Simulation summary

Zn3InAlO6 (R3m), -1% biaxial strain in the (0001) plane by r²SCAN => energy relative to the unstrained cell 2.286 meV/atom, mean in-plane stress, positive in tension -3.001 GPa
C₅GeSn₆ (Pmm2, No. 25) by PET-OMAD-S (machine-learned potential) => bulk modulus 108 GPa
AsInPd₅ (P4/mmm, No. 123), under biaxial strain of -3% in the (001) plane by PET-MAD-S 1.6 (machine-learned potential) => volume 16 Å³/atom
SeSiSr₃ (P3m1, No. 156) by PBEsol => formation energy -0.9 eV/atom
NiIn4AuSn4 (C2) by LAK (remark: doubtful) => density of states within about 0.2 eV of the Fermi level 0.233 states/eV per atom
CrMn₃O₈ (C2/m, No. 12) by MACE-MPA-0 (machine-learned potential) => shear modulus (Hill average) 88.82 GPa, Young's modulus (Hill average) 229.1 GPa
GeO₆Si₂ (C222, No. 21) by r²SCAN => formation energy -2.6 eV/atom
ordered ZrS₁.₅Se₀.₅ (R3m, No. 160), in the Mo₂S₃Se lattice by r²SCAN => density of states within about 0.2 eV of the Fermi level 0.516 states/eV per atom
Al₆TiW (P4/mmm, No. 123), under biaxial strain of -1.6% in the (001) plane by PBE => volume 15 Å³/atom
F₃Li₂Na (P2/m, No. 10) by PBEsol => lattice constant a 5.234 Å, lattice constant b 3.008 Å, lattice constant c 7.402 Å, density 2.675 g/cm³, mean distance to the nearest neighbour 2.092 Å, β of the conventional cell 90.13 °
Ge₅Si (P2₁, No. 4) by PET-MAD-S 1.6 (machine-learned potential) (remark: without LO-TO splitting) => highest zone-center phonon 390 cm-1
ordered Hf₀.₄Zr₀.₆O₂ (I4/mmm, No. 139), under biaxial strain of +2% in the (001) plane by PBE => lattice constant a 3.678 Å, lattice constant c 25.33 Å, density 7.662 g/cm³, mean distance to the nearest neighbour 2.230 Å, shortest distance from Zr to its first shell of neighbours 2.236 Å, longest distance from Zr to its first shell of neighbours 2.238 Å
CGe₄PbSi₄ (R3m, No. 160) by PBEsol => volume 21 Å³/atom
CoRh (P6̄m2, No. 187), under biaxial strain of -2.4% in the (101̄0) plane by PBE => magnetic moment 1.2 μB/atom
AuCoSe₄ (P2₁/c, No. 14), under biaxial strain of -1% in the (001) plane by PBE => longest distance from Au to its first shell of neighbours 2.948 Å, strain normal to the (001) plane 0.860 %
PbFCl-type FISr by PBEsol (remark: without LO-TO splitting) => highest zone-center phonon 289 cm-1
ordered Li₃OCl₀.₅Br₀.₅ (P4/mmm, No. 123), under biaxial strain of +2% in the (001) plane by GW (G₀W₀@PBE) => calculated smallest direct gap 6.622 eV
BaSrSi4 (P2/m), -0.75% biaxial strain in the (010) plane by PBEsol => longest distance from Ba to its first shell of neighbours 3.248 Å, strain normal to the (010) plane 0.428 %
ordered Hf₀.₅Zr₀.₂₅Ti₀.₂₅N (R3m, No. 160) by SevenNet-0 (machine-learned potential) => bulk modulus 272 GPa
sodium niobate (NaNbO₃) (Amm2, No. 38), -1% uniaxial strain parallel to [010] by PBEsol (remark: doubtful) => hole mass (harmonic mean over directions) 1.611 m_e
CuCrO2 (C2/m), +0.5% biaxial strain in the (001) plane by PBEsol (remark: doubtful) => hole mass (harmonic mean over directions) 2.627 m_e
palladium monogermanide (PdGe) (P2₁3, No. 198) by PBEsol => density of states within about 0.2 eV of the Fermi level 0.323 states/eV per atom
CuRu (P6̄m2, No. 187) by PBEsol => formation energy 0.3 eV/atom
Cd₂S₂SeZn (P3m1, No. 156), under biaxial strain of +1.5% in the (0001) plane by LDA => hole mass (harmonic mean over directions) 0.244 m_e
GaIn₂P₃ (Imm2, No. 44) by PET-OMat-S (machine-learned potential) => shear modulus (Hill average) 34.98 GPa, Young's modulus (Hill average) 88.51 GPa, Poisson's ratio (Hill average) 0.265, Vickers hardness (empirical estimate) 5.283 GPa, longitudinal speed of sound in a polycrystal 4.965 km/s, transverse speed of sound in a polycrystal 2.807 km/s
In2Ga4P5As (Cm), -3.6% uniaxial strain along [100] by revPBE => calculated smallest direct gap 0.909 eV
theta-tantalum nitride by PBEsol => volume 11 Å³/atom [lab value: volume = 10.78 Å³/atom (diffraction)]
O₈ScSi₂Ta (I4̄m2, No. 119), under biaxial strain of +1.5% in the (110) plane by rSCAN => hole mass (harmonic mean over directions) 2.410 m_e
KLaZr2O6 (Fm-3m) by HSE06@PBE => calculated band gap 4.7 eV
PtAuRuAl (Pmmm), at 9 GPa by PBEsol => density of states within about 0.2 eV of the Fermi level 0.826 states/eV per atom, mean Fermi velocity 3.852 10⁵ m/s
Hf₃N₈Si₃ (P6̄, No. 174) by PBE => volume 14 Å³/atom
CSiO4 (F-43m) by PBE => density 2.127 g/cm³, mean distance to the nearest neighbour 1.412 Å, lattice constant a 6.876 Å, mean distance from the C site to its 4 nearest neighbours 1.374 Å